When L12 Ni₃Si is calculated with DFT-LDA, the mean carrier speed at the Fermi energy is 1.713 10⁵ m/s, the shear modulus (VRH average) is 123.2 GPa, the Young's modulus (Voigt–Reuss–Hill average) is 318.7 GPa, the C11 is 375.8 GPa, the C12 is 198.3 GPa and the C44 is 153.4 GPa. Experimentally, it has a Young's modulus of 139.3 GPa.

When Lu₂Si₂O₇ (Fd3̄m, No. 227) (-1% uniaxial strain along [110]) is calculated with r2SCAN meta-GGA, the volume per atom is 9.8 Å³/atom. In experiments on unstrained Lu2Si2O7 (C2/m), the volume is 12.51 Å³/atom (293 K, diffraction).

We ran DFT (PBEsol) on PtPdSnSi (Pmc21) and found that its maximum first-shell Pt–neighbour separation r_max is 2.951 Å.

When Ge₉SnSi₂ (Cm, No. 8) (+1.5% uniaxial strain along [010]) is calculated with optB88-vdW, the strain energy per atom is 1.838 meV/atom and the axial stress under uniaxial loading (tensile positive) is 1.579 GPa.

We ran SCAN on Pb₂ZrTiO₆ (I4mm, No. 107) (remark: doubtful: it includes the strain energy of another functional's geometry) and found that its ΔHf is -2.68 eV per atom.

When InGa₅P₆ (Cm, No. 8) (+2.4% shear strain between [100] and [001]) is calculated with DFT (PBE), the strain energy per atom is 1.487 meV/atom and the shear stress component is 0.916 GPa.

We ran revPBE on CuPt-ordered InGaAs2 (R3m) and found that its theoretical bandgap energy is 0.00 eV. As measured, Ga0.5In0.5As (alloy, F-43m) has a band gap of 0.75 eV.

When rock-salt HfC (-2% biaxial strain in the (001) plane) is calculated with DFT (PBE) (remark: without LO-TO splitting), the maximum zone-center phonon frequency (no LO-TO splitting) is 486 cm⁻¹.

We ran HSE06@PBE on YGaAlN3 (Cm) and found that its theoretical bandgap energy is 3.73 eV.

When a 2D sheet of GeGaSbTe₄ (+3.6% biaxial strain in its plane) is calculated with rSCAN (remark: doubtful), the ionization potential is 5.49 eV.

When RuMoSi₄ (Cmme, No. 67) is calculated with DFT (PBE), the ΔHf is -0.39 eV per atom.

We ran WC on HfMoN₂ (C2/m, No. 12) and found that its D(E) averaged from about 0.2 eV below to about 0.2 eV above EF is 0.248 states/eV per atom.

We ran PBEsol+SOC on CaB6 (Pm-3m) (on the lattice of LaB6) (remark: doubtful: differences from other cells or methods may come from unequal k-meshes, smearings or other settings) and found that its lowest zone-center optical phonon frequency (negative if imaginary) is 119.4 cm⁻¹.

We ran DFT (PBE) on Ti₃Co₂Ni₂Si₅ (Pmm2, No. 25) (+3% biaxial strain in the (001) plane, other dimensions held) and found that its D(E) averaged from about 0.4 eV below to about 0.4 eV above EF is 0.450 states/eV per atom, its strain energy per atom is 26.88 meV/atom and its avg. in-plane stress (+ = tension) is 9.396 GPa.

When PdS₂ (P3̄m1, No. 164) (at 3 GPa) is calculated with PW91, the volume per atom is 16.9 Å³/atom. Measurements on PdS2 (Pbca) at ambient pressure find a volume of 18.99 Å³/atom (diffraction).

We ran DFT (PBE) on Ta₂TiVB₄ (P2/m, No. 10) and found that its volume per atom is 11.4 Å³/atom.

We ran PBE+D3 on ZnGeN₂ (R3m, No. 160) (remark: without LO-TO splitting) and found that its maximum zone-center phonon frequency (no LO-TO splitting) is 734 cm⁻¹. Experiment gives ZnGeN2 (Pna21) a highest zone-centre phonon of 785.9 cm⁻¹ (single crystal, polarized micro-Raman).

When SbBN2 (P-6m2) is calculated with rev-vdW-DF2, the volume per atom is 12.3 Å³/atom.

When Nb₂Cr₂CN (P4mm, No. 99) (-3% uniaxial strain along [100]) is calculated with DFT-LDA, the D(E) averaged from about 0.2 eV below to about 0.2 eV above EF is 0.391 states/eV per atom, the strain energy per atom is 14.41 meV/atom and the axial stress under uniaxial loading (tensile positive) is -14.29 GPa.

When Na₂PbTiO₄ (I4̄m2, No. 119) is calculated with MACE-MPA-0 (machine-learned potential) (remark: without LO-TO splitting), the maximum zone-center phonon frequency (no LO-TO splitting) is 555 cm⁻¹.

When NbWSi₄ (Amm2, No. 38) is calculated with DFT (PBEsol), the volume per atom is 14.1 Å³/atom.

We ran revPBE on SrHfP2 (R-3m) (at 1.5 GPa) and found that its D(E) averaged from about 0.2 eV below to about 0.2 eV above EF is 0.135 states/eV per atom.

When BaTi₂HfO₆ (P4/mmm, No. 123) is calculated with AM05, the D(E) averaged from about 0.2 eV below to about 0.2 eV above EF is 0.456 states/eV per atom.

When Ni4SiHf3 (Pm) is calculated with DFT (PBEsol), the volume per atom is 14.6 Å³/atom.